| Formula | Symmetry | Case | experimental value | Method | Remark | High-frequency dielectric constant ε_∞ |
|---|---|---|---|---|---|---|
| spinel CdCr2O4 | Fd-3m | on the r2SCAN+U structure | electronic permittivity = 4.6 (cubic spinel, single crystal, infrared reflectivity fit) | r2SCAN+U with independent particles and G0W0's gap | - | 4.64 |
| iron pyrite (FeS₂) | - | - | electronic permittivity = 21.32 (infrared reflectivity oscillator fit) | HSE06+D3 | - | 9.89 |
| rock-salt KF | - | - | electronic permittivity = 1.86 (low temperature) | DFT (r2SCAN) | - | 1.94 |
| rhombohedral KIO3 | R3m | - | - | r2SCAN0 | - | 3.04 |
| Bi₄O₉B₂ | P2₁/c | - | - | DFT-LDA | - | 5.59 |
| antimonselite (Sb₂Se₃) | - | using the r2SCAN-rVV10 relaxed structure | electronic permittivity = 15.1 (Sb2S3 type, single crystal, along c, 90 K, infrared reflectivity) | DFT (r2SCAN) | - | 15.0 |
| wurtzite ZnS | - | - | ZnS (phase not stated): electronic permittivity = 5.1 (square of refractive index) | DFT (r2SCAN) | - | 5.38 |
| BN | F-43m | - | electronic permittivity = 4.5 (zincblende) | revPBE+D3 | - | 4.60 |
| 6H-B phase of NiBa₃Sb₂O₉ | - | using the r2SCAN-rVV10 relaxed structure | - | PBEsol+U | on the structure from r²SCAN+rVV10 | 4.77 |
| BaZnP2O7 | P-1 | - | - | PBE+D3 | - | 3.02 |
| scheelite SrWO4 | I41/a | - | - | BLYP | - | 3.35 |
| zinc-blende GaAs | F-43m | - | electronic permittivity = 10.9 (cubic) | r2SCAN0 | - | 9.94 |
| Nb₂Mg₄O₉ | P-3c1 | - | - | PBE0 | - | 3.62 |
| calcite CaCO3 | R-3c | on the r2SCAN+D4 structure | electronic permittivity = 2.17 (along c, infrared reflectance) | DFT (r2SCAN) | - | 2.63 |
| B1 NaI | - | - | electronic permittivity = 2.93 (square of refractive index) | BLYP | - | 3.16 |
| rock-salt RbI | Fm-3m | - | electronic permittivity = 2.6 (square of refractive index) | DFT (PBEsol) | - | 2.87 |
| zinc-blende ZnSe | - | - | electronic permittivity = 5.9 (cubic) | PBE0 | - | 6.00 |
| ZnTm₂BaO₅ | Pnma | - | - | B3LYP | - | 3.93 |
| rock-salt BaSe | Fm-3m | using the r2SCAN-rVV10 relaxed structure | electronic permittivity = 4.9 (rock-salt) | hybrid DFT (HSE06) | on the structure from r²SCAN+rVV10 | 4.70 |
| Sr2InNbO6 | P21/c | - | - | B3LYP | - | 4.13 |
| marshite (CuI) | - | - | electronic permittivity = 5.5 (optical dielectric constant) | PBE+D3 | - | 6.47 |
| B2 TlBr | - | - | electronic permittivity = 5.34 (cubic) | DFT-LDA | - | 7.20 |
| ZB InP | - | - | electronic permittivity = 9.52 (300 K) | r2SCAN+rVV10 | - | 9.58 |
| gamma-CuBr | F-43m | - | electronic permittivity = 4.4 | DFT-LDA | - | 6.76 |